DFT results

1. osmium(IV) sulfide (space group Pa-3, No. 205), with the lattice vectors of FeS2: r2SCAN calculated Eg (direct) 0.541 eV
2. NiPd2Co2 (space group R3m, No. 160): EAM (force field) volume 13 A^3/atom
3. rhombohedral tetraaluminium tricarbide (space group R-3m, No. 166), biaxial ε∥ = +3%, (0001) plane: PBEsol (remark: without LO-TO splitting) highest phonon wavenumber at q = 0 (without LO–TO splitting) 863 cm^-1 [experiment: unstrained Al4C3 (R-3m): highest zone-centre phonon 864.4 cm⁻¹ (powder, Raman)]
4. SiCO4 (space group Cmmm, No. 65): PBEsol+D3(BJ)-ATM volume 7 A^3/atom
5. ZnCuO2 (space group P3m1, No. 156): PBEsol (remark: without LO-TO splitting) highest phonon wavenumber at q = 0 (without LO–TO splitting) 485 cm^-1
6. Na2SbNbO6 (space group R-3, No. 148): vdW-DF-C09 effective mass of electrons 0.48 m₀
7. Al3ScO6 (space group Cm, No. 8), biaxial ε∥ = -0.5%, (100) plane: CHGNet 0.3.0+D3(BJ) (machine-learned potential) total energy per atom referenced to zero strain 0.491 meV atom⁻¹, mean in-plane stress σ∥ (positive = tensile) -1.567 GPa
8. InGa5PAs5 (space group Cm), -1.5% biaxial strain in the (010) plane: PBE a-axis length 14.95 Å, cell length b 4.109 Å, c-axis lattice parameter 9.600 Å, density 5.088 g/cm3, mean NN distance 2.450 Å, min. P–1NN distance 2.379 Å
9. Cd2AsCl (space group R3m, No. 160): PET-OMat-S (machine-learned potential) formation energy -0.5 eV per atom
10. bcc metallic lithium: PBEsol single-crystal elastic constant C44 11.02 GPa [experiment: C44 8.78 GPa (bcc, single crystal, 298 K)]
11. Ti2W3 (space group I4/mmm, No. 139): PBE electronic density of states near the Fermi level (within about 0.2 eV) 1.173 states/eV per atom
12. CoRh (space group P-6m2, No. 187): MS2 magnetic moment per atom 1.3 μ_B/atom
13. molybdenum(IV) sulfide, two-dimensional crystal, +1% uniaxial strain along the shortest lattice vector: LDA VBM depth below vacuum 6.0 eV
14. Mg2GeSiN4 (space group I-4, No. 82), at a pressure of 10 GPa: HSE06@PBE calculated Eg (direct) 4.871 eV
15. HfSnO4 (space group P-421m, No. 113): PBE calculated Eg (direct) 2.371 eV
16. niobium oxide trichloride (space group P42/mnm, No. 136), at a pressure of 1.5 GPa: LDA direction-averaged hole mass mh (harmonic mean) 1.159 m₀